Formula & Space group & Case & Method & Result & observed \\
\hline
Ba3 O4 Zn1 & R-3c & - & HSE & calculated least direct gap 3.52 eV; calculated band gap with spin-orbit coupling 3.45 eV & - \\
K2Mo3O10 & C2/c & - & HSE & volume 17.1 Å³ per atom & volume = 16.02 Å³/atom (diffraction) \\
C3 In2 N6 & R-3c & - & HSE & calculated least direct gap 3.37 eV; calculated band gap with spin-orbit coupling 3.37 eV & - \\
Ca2 Mg1 O3 & P-3m1 & magnesium-site sodium & the study of a defect (r2SCAN, against HSE06's band edges, with one trapped carrier's self-interaction removed) & defect's formation energy in mid-gap, under the growth that favours it -1.16 eV; defect's formation energy in mid-gap on its cheapest site, under the growth that favours it -1.16 eV & - \\
Hf1 O8 Sr6 & Fm-3m & - & r2SCAN0 & calculated least direct gap 6.15 eV; density 5.38 g/cm³; energy above competing phases 23 meV/atom & - \\
Rb2UO4 & I4/mmm & - & r²SCAN & electronic permittivity by r2SCAN 3.62 & - \\
Ba3 N2 O1 Zn1 & P4/mmm & neutral nitrogen vacancy & r²SCAN & change of the net moment by a vacancy 0.00 μB & - \\
C1 In1 Y3(110) surface & Pm-3m & - & r2SCAN+rVV10 & work function 2.36 eV & - \\